formula	space group	system	functional	computed band-gap energy [eV]	measured
ordered Ti<sub>2</sub>Mg<sub>0.25</sub>Cd<sub>0.75</sub>	C2/m	-	hybrid DFT (HSE06)	0.00	-
Sr2Ga2Al2Te5S3	P1	-	hybrid DFT (HSE06)	2.45	-
ordered BaSe<sub>0.8</sub>Te<sub>0.2</sub>	I4/m	-	r2SCAN0	3.58	-
Mg<sub>2</sub>SO	Cmmm	-	hybrid DFT (HSE06)	3.33	-
Mg2CdZn3Te6	P3m1	+2.4% biaxial strain in the (0001) plane, other dimensions held	DFT (LDA)	1.08	-
BaNiAs	P-6m2	-	DFT (r2SCAN)	0.00	-
Cu7Ga	Fm-3m	on the lattice of Cu7Si	HSE12s	0.00	-
BaZnCd	C2/m	on the lattice of BaZnIn	HISS	0.00	-
SrPtO3	P63mc	on the lattice of SrNiO3	hybrid DFT (HSE06)	1.91	-
CaMgIn	I4/mmm	-	DFT (PBEsol)	0.00	-
Al2TeSe4	I4/m	-2% uniaxial strain along [110]	DD-RSH-CAM	2.33	-
α-PbO2-type germanium dioxide	-	-	DD-RSH-CAM	5.56	GeO2 (rutile, P42/mnm): band gap 4.6 eV (single crystal, spectroscopic ellipsometry)
TiGeSn2S4Se4	P1	-	DFT (LDA)	0.00	-
Mn<sub>3</sub>Fe	Pm-3m	-	DFT (PBEsol)	0.00	-
Ta<sub>5</sub>Cu	Cmmm	-	MGGAC	0.00	-
Cu<sub>2</sub>SnSb	R-3m	on the lattice of Au2SnSb	hybrid DFT (HSE06)	0.00	-
Rh<sub>3</sub>In<sub>4</sub>	Cmmm	-	DFT (r2SCAN)	0.00	-
Cs<sub>2</sub>HgGeSe<sub>4</sub>	I-42m	-1.2% uniaxial strain along [110]	hybrid DFT (HSE06)	2.58	-
CdZn3TeSe3	Pm	-	hybrid DFT (HSE06)	1.72	-
CaLa<sub>2</sub>Cd<sub>3</sub>	P4/mmm	-	DFT (PBEsol)	0.00	-
Zr<sub>2</sub>CuAs<sub>4</sub>	P-4m2	-	hybrid DFT (HSE06)	0.00	-
α′-Ag<sub>3</sub>In	Pm-3m	-1% uniaxial strain along [111]	HISS	0.00	-
Te<sub>4</sub>As<sub>3</sub>PI<sub>4</sub>	P3m1	-	HSE06+D3	1.38	-
Sc<sub>3</sub>In<sub>2</sub>Ga	P4/mmm	-	revTPSS	0.00	-